Computed values

* ordered AlAs$_{0.8}$Sb$_{0.2}$ in I$\bar{4}$m2, no. 119, (100) surface, 6.1 Å thick film: HSE06 ionization energy 5.33 eV
* MgSn$_2$O$_3$ in Cmme, no. 67, 2D sheet, 1-layer-thick film: PBE+D3(BJ) ionization energy 4.77 eV
* ordered Cd$_{0.5}$Zn$_{0.5}$Te in P3m1, no. 156, (11$\bar{2}$0) surface, 6.6 Å thick film: PBEsol ionization energy 5.47 eV
* Sb4SeTe5 in C2/m, (010) surface, 4.2 Å film: PBE+D3(BJ) ionization energy 4.53 eV
* SnGeSe2 in R3m, (11-20) surface, 6.2 Å film: HSE06@PBE ionization energy 4.97 eV
* ordered PbSe$_{0.5}$S$_{0.5}$, 2D sheet: HSE06@PBE ionization energy 4.81 eV
* ordered Ge$_{0.5}$Si$_{0.5}$O$_2$ in P2$_1$, no. 4, (001) surface, 21.1 Å thick film: HSE06@PBE ionization energy 9.51 eV
* SnGeS2 in P21/m, sheet, 2 layers: HSE06@PBE ionization energy 4.92 eV
* hexagonal-diamond germanium, (0001) surface, slab thickness 13.2 Å, H-passivated: vdW-DF-cx ionization energy 4.26 eV
* hafnium oxide in Pbca, no. 61, (001) surface, 10.2 Å thick film: PBEsol ionization energy 7.14 eV
* ordered Mg$_{0.6}$Zn$_{0.4}$O in C2/m, no. 12, (100) surface, 8.7 Å thick film: PBE ionization energy 4.16 eV
* aluminum niobate in Pnc2, no. 30, (010) surface, 4.6 Å thick film: HSEsol ionization energy 10.01 eV
* tin disulfide in I$\bar{4}$2d, no. 122, (110) surface, 9.5 Å thick film: LDA ionization energy 6.40 eV; vs expt.: SnS2 (P-3m1): ionisation energy = 6.44 eV (single crystal, 300 K, slight surface contamination, possible band bending, XPS)
* GeTe, (11-20) film, about 13 Å thick, with Cd for the outermost Ge: PBE0@PBE ionization energy 5.30 eV
* Ga2Al3As5 in Cm, (11-20) surface, 8.0 Å film: HSE06 ionization energy 5.64 eV
* Na$_3$LiAgCl$_3$Br$_2$ in Imm2, no. 44, (100) surface, 6.0 Å thick film: HSE06 ionization energy 5.91 eV
* ZrSnS$_4$, 2D sheet: r2SCAN ionization energy 6.83 eV
* SnGeS$_3$ in P2$_1$/c, no. 14, 2D sheet, 1-layer-thick film: PBEsol ionization energy 5.53 eV
* β-cristobalite silica in I$\bar{4}$2d, no. 122, (110) surface, 8.9 Å thick film: revPBE+D3(BJ) ionization energy 8.07 eV; vs expt.: SiO2 (amorphous): ionisation energy = 9.4 eV
* boron nitride, nitrogen-site silicon in a sheet, 1-in-16 replacement: PBE (remark: doubtful) ionization energy 5.29 eV
* OsSbSe in P2$_1$/c, no. 14, (010) surface, 12.6 Å thick film: PBEsol ionization energy 4.78 eV
* ordered PbS$_{0.8}$Se$_{0.2}$ in I4/mmm, no. 139, (100) surface, 8.3 Å thick film: RPBE ionization energy 4.35 eV
* ordered Hf$_{0.5}$Ti$_{0.5}$S$_2$ in P2/m, no. 10, 2D sheet, 2-layer stack: PBEsol ionization energy 6.09 eV
* anatase-type zirconia, (100) surface, 6.0 Å thick film: PBE ionization energy 6.49 eV
* SrAuBi in P6$_3$/mmc, no. 194, (11$\bar{2}$0) surface, 9.8 Å thick film: PW91 ionization energy 3.89 eV
* RuS2 in Pnnm, (001) surface, 9.0 Å film: PBE ionization energy 4.92 eV
* zinc blende gallium phosphide in F$\bar{4}$3m, no. 216, (110) surface, 13.6 Å thick film: revPBE ionization energy 5.29 eV; vs expt.: ionisation energy = 6.01 eV ((110) face)
* ordered Mg$_{0.5}$Cd$_{0.5}$Te in P3m1, no. 156, (11$\bar{2}$0) surface, 4.6 Å thick film: PBE0@PBE ionization energy 6.65 eV
* HfSn$_2$S$_5$Se in Cm, no. 8, 2D sheet, 2-layer stack: LDA (remark: doubtful) ionization energy 6.51 eV
* HfZr$_2$Se$_6$ in R$\bar{3}$, no. 148, 2D sheet, 1-layer-thick film: PBE+D3(BJ) ionization energy 5.50 eV
* GeBiSbTe4 in R3m, #160, 2D sheet, 1 ML: LDA (remark: doubtful) ionization energy 4.72 eV
* sinoite (disilicon dinitride oxide), (010) surface, 8.3 Å thick film: PBEsol ionization energy 6.59 eV